DFT results

Compound; Symmetry; System; measured; Theory; Remark; Result
Au2 Hg1 S2 Se2 Si1; Fmm2; using the Ag₂HgSiS₂Se₂ cell parameters; -; HISS+SOC; -; calculated minimum direct energy gap 0.823 eV
Cd8S6TeSe; Pm; on the lattice of Hg8S6TeSe; -; GW (G₀W₀@r2SCAN); -; calculated minimum direct energy gap 1.844 eV
Ag1 S2 Sc1; P4̄m2; -; -; CAM-B3LYP; -; calculated minimum direct energy gap 6.300 eV
NaHS; I4/m; -; -; r2SCAN meta-GGA; -; calculated minimum direct energy gap 3.535 eV
N3 W1 Y1; Pmc2₁; -; -; mTASK; -; calculated minimum direct energy gap 2.708 eV
Mg6 S1 Se2 Te3; Pm; +2.4% biaxial strain in (100), no Poisson relaxation; -; HSE06 hybrid DFT; -; calculated minimum direct energy gap 2.756 eV
Be1 Br1 Cl2 Cs1; Cc; uniaxial [100] strain of -1.2%; -; r2SCAN meta-GGA; -; calculated minimum direct energy gap 5.888 eV
In1 Te1; P3̄m1; -; In1 Te1 (tetragonal TlSe-type, I4/mcm): band gap 0.4 eV (77 K, scanning tunnelling spectroscopy); HSEsol; -; calculated minimum direct energy gap 0.666 eV
InGaAl2N4; R3m; -1.2% biaxial strain in the (0001) plane; -; r2SCAN meta-GGA; -; calculated minimum direct energy gap 1.375 eV
Ge1 Li1 P1 Se1; R3m; -; -; HSE12s; -; "calculated minimum direct energy gap 0.893 eV; direction-averaged hole mass m_h (harmonic mean) 0.471 m_e"
15R-ZnS; -; -; ZnS (β, zincblende, F-43m): band gap 3.84 eV; HSE06 hybrid DFT; doubtful: a label or description may not fit the structure that was computed; calculated minimum direct energy gap 3.429 eV
ordered AlP₀.₅As₀.₅; P3m1; -; -; HISS; -; calculated minimum direct energy gap 3.115 eV
In2 N4 Sc1 Y1; I4̄m2; +1.5% equibiaxial strain in (001); -; MS0; -; calculated minimum direct energy gap 1.626 eV
Bi1 In1 O6 Sb1 Sc1; R3; P = 6 GPa; -; DD-PBE0; -; calculated minimum direct energy gap 4.211 eV
B1 ZnO; -; -0.75% equibiaxial strain in (110); unstrained ZnO (P63mc): band gap 3.2 eV (bulk); GLLB-SC; -; calculated minimum direct energy gap 3.418 eV
ordered Ga₀.₆₂₅Sc₀.₃₇₅N; P3m1; -; -; mBEEF; -; calculated minimum direct energy gap 2.578 eV
ordered Mo₀.₂₅W₀.₇₅Se₂; P6̄m2; -; -; HSE06 hybrid DFT; -; calculated minimum direct energy gap 1.906 eV
Ca2 O3 Sr1; P3̄m1; -; -; HSE06 hybrid DFT; -; calculated minimum direct energy gap 5.281 eV
Kr; P63/mmc; at 1 GPa; Kr (solid, Fm-3m) at ambient pressure: band gap 11.6 eV (single crystal); ωB97X; -; calculated minimum direct energy gap 13.04 eV
Al5 As5 Ga1 P1; P3m1; +2.4% biaxial strain in (0001), no Poisson relaxation; -; SCAN; -; calculated minimum direct energy gap 1.330 eV
vacancy-ordered double perovskite Cs₂SnBr₆; Fm3̄m; -; -; WC; -; calculated minimum direct energy gap 1.359 eV
Al5As3Sb2; R3m; on the lattice of Ga5As3Sb2; -; HSE06 hybrid DFT; -; calculated minimum direct energy gap 1.389 eV
Bi1 O5 V1; C2/c; +1.5% equibiaxial strain in (001); -; r2SCAN50+SOC; -; calculated minimum direct energy gap 5.335 eV
Cd1 S2 Se1 Zn2; I4̄m2; -; -; r2SCAN meta-GGA; -; calculated minimum direct energy gap 1.819 eV